## Lu2TaO4(AsO4) (#119)
r2SCAN results
crystallographic density D_x: 7.57 g/cm³
decomposition energy ΔE_d (compound minus competing phases): 83 meV/atom
E_coh per atom: 6.44 eV per atom

## sodium tantalum selenide NaTaSe2 (#194)
r2SCAN+rVV10 results
total magnetic moment per atom: 0.0 Bohr magnetons per atom

## GeC4F3 (#3), treated as non-magnetic
r2SCAN+rVV10 results
calculated bandgap energy: 0.0 eV

## lanthanum rhenium carbide LaReC2 (#63)
r2SCAN results
formation energy: -0.2 eV per atom

## InGaO3 (Pnma), no spin
PBE results
formation energy: -1.6 eV per atom

## silver zinc fluoride AgZnF5 (#2)
r2SCAN results
formation energy: -1.8 eV per atom

## barium lanthanum antimonide BaLaSb3 (#69)
PBE results
total magnetic moment per atom: 0.0 Bohr magnetons per atom

## Cs-Li-Pb compound Cs3LiPb4 (#63)
HSE06 results
calculated minimum direct band gap: 0.59 eV

## FeBe5 (F-43m)
PBE results
volume per atom: 8 Å^3/atom

## Hf-Be-Ga compound Hf2Be3Ga (#166), treated as non-magnetic
r2SCAN results
volume per atom: 14 Å^3/atom

## Th2B3S2 (I4/mmm)
r2SCAN results
total magnetic moment per atom: 0.0 Bohr magnetons per atom

## Ti-Co-Ni compound Ti4CoNi (#123)
r2SCAN results
crystallographic density D_x: 5.93 g/cm³
decomposition energy ΔE_d (compound minus competing phases): 9 meV/atom
E_coh per atom: 4.95 eV per atom
D(E_F): 0.73 per eV per atom

## cobalt osmium fluoride CoOsF6 (#148)
r2SCAN+U results
remark: the magnetic order is undecided
total magnetic moment per atom: 0.0 Bohr magnetons per atom

## cesium aluminum iodide CsAlI4 (#82)
r2SCAN+rVV10 results
formation energy: -1.2 eV per atom

## ZnCN2 (#152)
r2SCAN+rVV10 results
bulk modulus K: 72 GPa

## AcOI (#129)
PBE results
total magnetic moment per atom: 0.0 Bohr magnetons per atom

## vanadium sulfide VS (#63)
r2SCAN+D4 results
crystallographic density D_x: 4.44 g/cm³
decomposition energy ΔE_d (compound minus competing phases): 5 meV/atom
experimental value: VS (hexagonal, P63/mmc): density 4.89 g/cm³ (theoretical density)

## HfNb2Ge2 (P4/mbm)
r2SCAN results
crystallographic density D_x: 9.81 g/cm³
decomposition energy ΔE_d (compound minus competing phases): 40 meV/atom
E_coh per atom: 6.01 eV per atom
D(E_F): 0.23 per eV per atom

## Cs4ZnAs2 (R-3m)
r2SCAN+rVV10 results
crystallographic density D_x: 4.00 g/cm³
decomposition energy ΔE_d (compound minus competing phases): -86 meV/atom
E_coh per atom: 2.16 eV per atom

## tantalum nickel phosphide TaNiP2 (#62)
r2SCAN results
average energy of the filled Ta d states: -3.76 eV

## potassium lutetium selenide KLuSe2 (#227)
r2SCAN results
bulk modulus K: 46 GPa

## MgMoO4 (P6422)
PBE results
volume per atom: 22 Å^3/atom
experimental value: MgMoO4 (C2/m): volume 13.23 Å³/atom (293 K, diffraction)

## elpasolite Rb2KScF6
PBE results
crystallographic density D_x: 3.17 g/cm³
decomposition energy ΔE_d (compound minus competing phases): 11 meV/atom
E_coh per atom: 4.65 eV per atom

## KC8Br (#47)
r2SCAN+rVV10 results
crystallographic density D_x: 2.47 g/cm³
decomposition energy ΔE_d (compound minus competing phases): 47 meV/atom
E_coh per atom: 6.76 eV per atom
D(E_F): 0.00 per eV per atom